Computed values

PBEsol gives Co₅IrTi₆ (space group Immm) a V/N of 13.1 Å³ per atom.

LDA predicts that C₂N₂O₆S₂ (space group C2/c) (remark: doubtful) has an electron band mass of 6.22 m₀.

HSE06 predicts that GaInNi₄Ti₂ (space group P4/mmm) (remark: doubtful: it relaxed to a cell whose proportions differ from the given one's by over 8%) has a V/N of 13.4 Å³ per atom.

r2SCAN gives Co₄RhTi₃ (space group R3̄m) a V/N of 12.5 Å³ per atom.

PET-OMat-S (machine-learned potential) predicts that HfVNi4 (space group Pmmn) has a bulk modulus B of 173 GPa.

PBE+U gives CaFe3O4 (space group R-3c) a unit-cell edge length a of 8.213 Å and a unit-cell edge length c of 10.02 Å.

BLYP gives Li2Al2SeS3 (space group P1) (P1 order with 58% unlike pairs) an orientationally averaged effective hole mass (harmonic average) of 0.982 m₀.

When unstrained As2Nb (C2/m) is measured, the band gap is 0 eV (a metal, no gap). SOGGA gives As₂Nb (space group C2/m) (-2% equibiaxial strain in (100)) a theoretical E_g of 0.00 eV.